Simulation summary

With DFT (r2SCAN), we obtain for V₂Zn₂Se₃S₃ (No. 6) an atomic volume of 21 Å³/atom.

With DFT (r2SCAN), we obtain for zinc hexafluorotitanate (No. 225) an atomic volume of 15 Å³/atom.

With HSE06+D3(BJ), we obtain for NbTaSe (No. 99) an atomic volume of 17 Å³/atom.

With DFT (r2SCAN), we obtain for InAg₂SbSe₄ (No. 119) (-1% biaxial strain in the (001) plane) an atomic volume of 23 Å³/atom.

Calculations on AgGaSe2 (P42/m) with DFT (r2SCAN) yield an atomic volume of 31 Å³/atom. Experimentally, AgGaSe2 (I-42d) has a volume of 24.26 Å³/atom (diffraction).

Calculations on AgNCO (No. 160) with PET-OMat-S (machine-learned potential) yield an atomic volume of 16 Å³/atom.

With DFT-PBEsol, we obtain for Sn3Pb6Si5 (R3m) an atomic volume of 31 Å³/atom.

With BEEF-vdW, we obtain for Ag4Pb (R-3m) an atomic volume of 22 Å³/atom.

Calculations on hcp aluminum with EAM (force field) yield an atomic volume of 17 Å³/atom. When Al (Fm-3m) is measured, the volume is 16.41 Å³/atom (diffraction).

Calculations on LiSmS2 (R-3m) with DFT-PBEsol yield an atomic volume of 20 Å³/atom.

With HSE12s, we obtain for AgTa₃ (No. 65) (at 8 GPa) an atomic volume of 17 Å³/atom.

Calculations on Ag₅FCl₄ (No. 139) (+2.4% biaxial strain in the (001) plane) with GFN1-xTB (tight binding) yield an atomic volume of 23 Å³/atom.